DFT results

Formula  Space group  System  Method  Result  observed
Au2BiScO4  #164  biaxially strained by +1.5% in the (0001) plane  PBEsol  energy relative to the unstrained cell 2.357 meV/atom; mean in-plane stress, positive in tension 1.718 GPa  -
Al3Te4  #227  -  PBEsol  bulk modulus 52 GPa  -
Mg4SeTe3  I-42m  -  r2SCAN  density 3.665 g/cm³; mean distance to the nearest neighbour 2.671 Å; lattice constant a 6.332 Å; lattice constant c 12.63 Å; mean distance from the Mg site to its 4 nearest neighbours 2.742 Å  -
YLuAl2O6  #164  -  PBE  theoretical smallest direct gap 3.997 eV  -
KAuS  #63  under uniaxial strain of -1.6% in the [001] direction  PBEsol  mean electron effective mass 0.43 electron masses  -
In5ScN6  #157  -  PET-OMat-S (machine-learned potential)  formation energy -0.25 eV per atom  -
rutile VO2  #136  -  PBEsol  net magnetic moment 0.33 μB per atom  -
B1 NbC  -  -  rSCAN  volume 11.1 Å³ per atom  volume = 11.16 Å³/atom (diffraction)